When rhombohedral bismuth [R-3m] is calculated with optB88-vdW, the average volume per atom is 37.2 Å³ per atom. Measurements on it find a volume of 35.38 Å³/atom (diffraction).
We ran DFT (PBE) on PtSi (platinum silicide) [P2_13] and found that its DOS within ~0.2 eV of E_F is 0.234 states/eV per atom.
We ran DFT (PBE) on HfTaNbC3 [P3m1] and found that its average volume per atom is 11.6 Å³ per atom.
We ran PET-OMAD-S (machine-learned potential) on Zn3P2 (zinc phosphide) [Pn-3m] (at 12 GPa) and found that its average volume per atom is 15.8 Å³ per atom. When Zn3P2 (P42/nmc) at ambient pressure is measured, the volume is 18.59 Å³/atom (diffraction).
We ran SevenNet-0+D3(BJ) (machine-learned potential) on SnO2 (tin dioxide) [I4_1/amd] (on the lattice of TiO2) and found that its frequency of the lowest Γ-point optical mode (negative values denote imaginary frequencies) is 50.27 cm⁻¹.
We ran DFT (r2SCAN) on Ba2PbSnO6 [P4/mmm] (remark: doubtful: it includes the strain energy of another functional's geometry) and found that its enthalpy of formation is -2.23 eV atom⁻¹.
We ran HSE06@PBE on CaSnPbCl6 [P312] (+2.4% biaxial strain in the (0001) plane) and found that its calculated band gap E_g is 3.62 eV.
We ran PBE+U on Li2Ag4CoO4 [P42/nmc] and found that its highest spin magnetic moment among all atomic sites is 2.710 Bohr magnetons.
When SrZrO3 (strontium zirconate) [Amm2] is calculated with DFT (LDA), the calculated minimum direct band gap is 3.691 eV.
We ran DFT (PBEsol) on ScInNb2O8 [P2] (+3% shear strain between [001] and [010]) and found that its calculated band gap E_g is 3.26 eV.
We ran B3LYP on ordered Ba0.5Sr0.5Zr0.5Ti0.5O3 [F-43m] (-1% biaxial strain in the (001) plane) and found that its calculated minimum direct band gap is 4.241 eV.
We ran SevenNet-l3i5 (machine-learned potential) on Ge6SSe5 [P2/m] and found that its G_VRH is 32.71 GPa, its aggregate Young's modulus Y (VRH) is 82.22 GPa, its Poisson's ratio from the Hill-averaged bulk and shear moduli is 0.257, its longitudinal wave speed c_L in a polycrystal is 4.342 km/s, its polycrystalline transverse sound velocity is 2.483 km/s and its Debye temperature from elastic constants is 290.9 K.
We ran SevenNet-0 (machine-learned potential) on a 2D form of ordered InSe0.5S0.5 (+2% biaxial strain in its plane) and found that its frequency of the lowest Γ-point optical mode (negative values denote imaginary frequencies) is -28.64 cm⁻¹.
We ran PBEsol0 on ordered Mg0.5Zn0.5S0.75Se0.25 [P3m1] (on the lattice of Cd2Zn2S3Se) and found that its calculated minimum direct band gap is 3.396 eV.
When NbP (niobium phosphide) [I4_1md] is calculated with AM05, the frequency of the lowest Γ-point optical mode (negative values denote imaginary frequencies) is 181.6 cm⁻¹.
We ran DFT (PBE) on ordered Sn0.375Ge0.375Si0.25 [P3m1] and found that its bulk modulus B_0 is 50 GPa.
We ran SevenNet-0 (machine-learned potential) on RuCoNi2Si8 [Cm] and found that its G_VRH is 13.12 GPa, its aggregate Young's modulus Y (VRH) is 38.22 GPa, its Poisson's ratio from the Hill-averaged bulk and shear moduli is 0.457, its longitudinal wave speed c_L in a polycrystal is 5.703 km/s, its polycrystalline transverse sound velocity is 1.607 km/s and its Debye temperature from elastic constants is 228.2 K.
When 2H-gallium phosphide (+0.8% biaxial strain in the (10-10) plane) is calculated with GLLB-SC, the hole effective mass m_h* harmonically averaged over directions is 0.275 m_e. Experiment gives unstrained GaP (zincblende, F-43m) a hole mass of 0.5 m_e (300 K).
When rhombohedral barium titanate is calculated with revPBE, the calculated band gap E_g is 2.29 eV. As measured, BaTiO3 (P4mm) has a band gap of 3.3 eV (n-type).
We ran RPBE on AuCuSn2 [Pmma] and found that its average volume per atom is 22.3 Å³ per atom.
We ran DFT (r2SCAN) on Hf2W2C3 [R-3m] (+0.5% uniaxial strain along [0001]) and found that its DOS within ~0.2 eV of E_F is 0.494 states/eV per atom.
When Fe3PtNi3 [R3m] (+2.4% biaxial strain in the (0001) plane) is calculated with DFT (PBE), the average volume per atom is 12.6 Å³ per atom.
When Cu3ZnS4 [P3m1] is calculated with MACE-MPA-0 (machine-learned potential) (remark: without LO-TO splitting), the ω_max(Γ) is 308 cm⁻¹.
We ran DFT (PBEsol) on ordered Ga0.75Al0.25Sb [Pmm2] (+0.75% uniaxial strain along [010]) (remark: doubtful: the gap is so narrow that the bands may be inverted) and found that its average electron effective mass is 0.02 m_e.
We ran DFT (PBEsol) on ordered Sn1.5Ge0.5SiN4 [Pm] (+3% biaxial strain in the (001) plane, other dimensions held) and found that its strain energy per atom is 20.28 meV atom⁻¹ and its avg. in-plane stress (+ = tension) is 7.887 GPa.
When Ag2Cu3AuSn2 [Pm] (-0.5% biaxial strain in the (001) plane) is calculated with CHGNet 0.3.0 (machine-learned potential) (remark: doubtful: it relaxed to a cell whose proportions differ from the given one's by over 8%), the average volume per atom is 17.2 Å³ per atom.
We ran PET-OMat-S (machine-learned potential) on La2ScFeO6 [P4/mmm] (at 3 GPa) and found that its average volume per atom is 12.5 Å³ per atom.
We ran DFT (PBEsol) on Ti4CN3 [C2/m] (+1.6% uniaxial strain along [100]) and found that its DOS within ~0.2 eV of E_F is 0.356 states/eV per atom, its strain energy per atom is 3.408 meV atom⁻¹ and its uniaxial stress σ (positive in tension) is 7.392 GPa.
When BaK2S2 [P-3m1] (+0.5% uniaxial strain along [11-20]) is calculated with B3PW91, the calculated minimum direct band gap is 4.339 eV.
When NiAs2 (nickel diarsenide) [C2/c] is calculated with DFT (LDA), the average volume per atom is 16.7 Å³ per atom. Experimentally, NiAs2 (Pnnm) has a volume of 16.29 Å³/atom (diffraction).
When ordered W0.5Mo0.5O2 [P-6m2] (-3% biaxial strain in the (0001) plane, other dimensions held) is calculated with PBE+D3(BJ), the hole effective mass m_h* harmonically averaged over directions is 0.533 m_e and the avg. in-plane stress (+ = tension) is -23.15 GPa.
We ran TASK on ZrS2 [P42/nmc] and found that its calculated minimum direct band gap is 1.613 eV.